| formula | space group | system | theory | average volume per atom [A^3/atom] | expt. |
|---|---|---|---|---|---|
| Mo4SSeTe6 | Pm | -0.75% uniaxial strain along [010] | rev-vdW-DF2 | 23.8 | - |
| InGa₃N₂As₂ | Pm, #6 | -0.5% [010] uniaxial strain | PBE | 18.4 | - |
| TaNbCN | P3m1, #156 | - | PBEsol | 11.1 | - |
| chromium sesquiselenide | R3̄, #148 | +1.5% [0001] uniaxial strain | SevenNet-0 (machine-learned potential) | 20.6 | unstrained Cr2Se3 (R-3): volume 19.49 Å³/atom (diffraction) |